DFT (PBEsol) run on Sc2ZnSi in P4/mmm, at 6 GPa finished: volume change = -5.850 %
r2SCAN meta-GGA run on Co2ZrWO8 in Amm2 (remark: not the ground state) finished: maximum atom-resolved spin moment = 2.789 Bohr magnetons
r²SCAN+rVV10 run on HfSSe in C2/m, at 1.5 GPa (remark: without LO-TO splitting) finished: ω_max(Γ) = 319 1/cm
DFT (PBEsol) run on TiPtSe2Te2 in P-3m1 finished: density of states N(E) averaged over approximately EF ± 0.2 eV = 0.653 states/eV per atom, maximum atom-resolved spin moment = 0.000 Bohr magnetons
WC run on LiInSn in P63/mmc (remark: doubtful) finished: density of states N(E) averaged over approximately EF ± 0.2 eV = 0.330 states/eV per atom
non-SCC DFTB (tight binding) run on low cristobalite (SiO2) finished: total-energy difference E − E_Cmce = -17.23 meV atom⁻¹
DFT (PBEsol) run on In2GaYN4 in Pm, uniaxial strain ∥ [001]: +1% finished: cell volume per atom = 14.9 A^3/atom
r2SCAN meta-GGA run on Ga4ScAlN6 in Cm, uniaxial strain ∥ [001]: -1.2% finished: strain energy Es = 1.205 meV atom⁻¹, uniaxial tensile stress (negative in compression) = -2.734 GPa
CHGNet 0.3.0 (machine-learned potential) run on pre-perovskite PbTiO3 in I4/m, +2% biaxial strain in the (001) plane finished: strain energy Es = 1.936 meV atom⁻¹, mean biaxial stress (tension positive) = 0.962 GPa
Stillinger-Weber (force field) run on Zn3SSeTe in P3m1, -1% biaxial strain in the (0001) plane finished: strain energy Es = 2.931 meV atom⁻¹, mean biaxial stress (tension positive) = -1.987 GPa
PET-OMat-S (machine-learned potential) run on BiSbS3, sheet (remark: without LO-TO splitting) finished: ω_max(Γ) = 266 1/cm
DFT (PBE) run on CoGe3 in P42/mnm finished: density of states N(E) averaged over approximately EF ± 0.4 eV = 0.527 states/eV per atom
LAK run on rutile NiF2, (001) plane strained biaxially by +2.4%, remaining dimensions unchanged finished: magnetic moment per atom = 0.00 μ_B/atom
r2SCAN meta-GGA run on Ag2Ga3 in P-3m1 (remark: doubtful) finished: density of states N(E) averaged over approximately EF ± 0.2 eV = 0.370 states/eV per atom
PET-OMat-S (machine-learned potential) run on Y2Re4GaGeC2 in Amm2 finished: softest optical mode frequency at q = 0 (negative if unstable) = 82.17 1/cm
MACE-MPA-0 (machine-learned potential) run on rock-salt CsI, -1.5% isotropic strain within the (001) plane finished: cell volume per atom = 56.8 A^3/atom; vs lab value: unstrained CsI (Pm-3m): volume = 47.62 Å³/atom (diffraction)